First-principles data

According to DFT (PBEsol), beta-MoGe2 (shear strain of +1.5% between the [001] and [100] directions) has a lowest optical phonon at the zone centre (negative if imaginary) of 191.3 cm⁻¹.
At the hybrid DFT (HSE06) level, rhombohedral MgCN2 [R-3m] (+0.5% biaxial strain parallel to (11-20)) shows a calculated smallest direct gap of 5.895 eV, an energy relative to the unstrained cell of 0.408 meV/atom and a mean in-plane stress, positive in tension of 1.463 GPa.
According to DFT (PBEsol), hexagonal VHf2C [P63/mmc] has a volume of 15.5 Å³ per atom.
At the hybrid DFT (HSE06) level, rhombohedral LaNaS2 [R-3m] shows a lowest optical phonon at the zone centre (negative if imaginary) of 105.0 cm⁻¹.
In the lab, unstrained ZnAl2Se4 (I-4) shows a volume of 23.58 Å³/atom (diffraction). At the DFT (LDA) level, ZnAl2Se4 [P-42m] (+0.75% uniaxial strain along [110]) shows a volume of 22.8 Å³ per atom.
At the hybrid DFT (HSE06) level, TaHfInC [P-3m1] shows a density of states within about 0.2 eV of the Fermi level of 0.207 states/eV per atom.
At the PET-MAD-S 1.6 (machine-learned potential) level, tetragonal ordered In0.2Ga0.8P0.6As0.4 [I-4m2] (remark: without LO-TO splitting) shows a highest zone-center phonon of 367 cm⁻¹.
According to DFT (r2SCAN), tetragonal CuNi2MnN [P4/mmm] (remark: not the ground state; without LO-TO splitting) has a highest zone-center phonon of 618 cm⁻¹.